Calculated properties

* BaC2 (C2/c): DFT-PBEsol (remark: without LO-TO splitting) highest optical phonon frequency at Γ 1853 cm-1; vs expt.: BaC2 (I4/mmm): highest zone-centre phonon 1831 cm⁻¹ (powder, Raman)
* potassium aluminum silicide KAlSi (P6$_3$/mmc, no. 194): PET-OMat-S+D3(BJ) (machine-learned potential) (remark: without LO-TO splitting) highest optical phonon frequency at Γ 442 cm-1
* Sr2CuZn (Amm2): PET-MAD-S 1.6 (machine-learned potential) (remark: without LO-TO splitting) highest optical phonon frequency at Γ 162 cm-1
* Zr-Co-Pt-Zn compound ZrCoPtZn (F$\bar{4}$3m, no. 216): DFT-r2SCAN (remark: without LO-TO splitting) highest optical phonon frequency at Γ 215 cm-1
* Ca-Pd-Rh compound Ca$_2$PdRh (Fm$\bar{3}$m, no. 225): PET-OMat-S (machine-learned potential) (remark: without LO-TO splitting) highest optical phonon frequency at Γ 207 cm-1
* Sc-Cu-Pb compound ScCuPb (F$\bar{4}$3m, no. 216), in the ScAuPb lattice: DFT (LDA) (remark: without LO-TO splitting) highest optical phonon frequency at Γ 167 cm-1
* barium lanthanum cobalt oxide BaLaCoO$_4$ (I4mm, no. 107): DFT-PBEsol (remark: without LO-TO splitting) highest optical phonon frequency at Γ 603 cm-1
* hafnium vanadium carbide HfV$_2$C$_2$ (R$\bar{3}$m, no. 166): DFT-r2SCAN (remark: without LO-TO splitting) highest optical phonon frequency at Γ 624 cm-1
* 2H graphite (carbon), -1% uniaxial strain parallel to [1$\bar{1}$00]: vdW-DF3-opt1 (remark: without LO-TO splitting) highest optical phonon frequency at Γ 1618 cm-1; vs expt.: unstrained C (hexagonal graphite, P63/mmc): highest zone-centre phonon 1588 cm⁻¹ (298 K, E1u mode, infrared-active, infrared reflectance)
* CrB-type calcium monosilicide (Cmcm, no. 63), -3% uniaxial strain parallel to [100]: BEEF-vdW (remark: without LO-TO splitting) highest optical phonon frequency at Γ 363 cm-1; vs expt.: CaSi (Cmcm): highest zone-centre phonon 355.9 cm⁻¹ (film, micro-Raman at room temperature)
* iron lead germanide Fe$_3$PbGe$_2$ (P$\bar{6}$m2, no. 187): DFT-r2SCAN (remark: without LO-TO splitting) highest optical phonon frequency at Γ 271 cm-1
* B$_2$GaO$_6$Sr (R$\bar{3}$, no. 148): DFT-r2SCAN (remark: without LO-TO splitting) highest optical phonon frequency at Γ 1238 cm-1
* W-Mo compound WMo$_2$ (Fmmm, no. 69), in the NbMo$_2$ lattice: DFT-PBEsol (remark: without LO-TO splitting) highest optical phonon frequency at Γ 227 cm-1
* strontium cadmium mercury arsenide Sr$_4$CdHgAs$_4$ (Cm, no. 8), -1% isotropic strain within the (001) plane: DFT-r2SCAN (remark: without LO-TO splitting) highest optical phonon frequency at Γ 185 cm-1
* W2V3 (Fmmm): DFT-PBEsol (remark: without LO-TO splitting) highest optical phonon frequency at Γ 272 cm-1
* Ca-Cu compound CaCu (Cmcm, no. 63): DFT-r2SCAN (remark: without LO-TO splitting) highest optical phonon frequency at Γ 200 cm-1
* AlAu$_2$InS$_2$Se$_2$ (C2, no. 5), -3% isotropic strain within the (010) plane: DFT-PBEsol (remark: without LO-TO splitting) highest optical phonon frequency at Γ 457 cm-1
* Cs2LiTlCl6 (Fm-3m): DFT-r2SCAN (remark: without LO-TO splitting) highest optical phonon frequency at Γ 264 cm-1
* vacancy-ordered double perovskite rubidium hexabromostannate: DFT-r2SCAN (remark: without LO-TO splitting) highest optical phonon frequency at Γ 212 cm-1
* C$_4$SiTa$_2$W (P3m1, no. 156), -1.6% isotropic strain within the (0001) plane: DFT-PBEsol (remark: without LO-TO splitting) highest optical phonon frequency at Γ 746 cm-1
* CaIn2TiO6 (R3), at 6 GPa: DFT-PBEsol (remark: without LO-TO splitting) highest optical phonon frequency at Γ 659 cm-1
* calcium nickel oxide CaNi$_4$O$_8$ (R$\bar{3}$m, no. 166), +1.5% isotropic strain within the (0001) plane: DFT-r2SCAN (remark: without LO-TO splitting) highest optical phonon frequency at Γ 629 cm-1
* indium scandium oxide InScO$_2$ (R$\bar{3}$m, no. 166): SevenNet-l3i5 (machine-learned potential) (remark: without LO-TO splitting) highest optical phonon frequency at Γ 622 cm-1
* Ga$_3$InSeTe$_3$ (P3m1, no. 156), +1.5% biaxial strain parallel to (0001), zero out-of-plane strain: r²SCAN+D3(BJ) (remark: without LO-TO splitting) highest optical phonon frequency at Γ 284 cm-1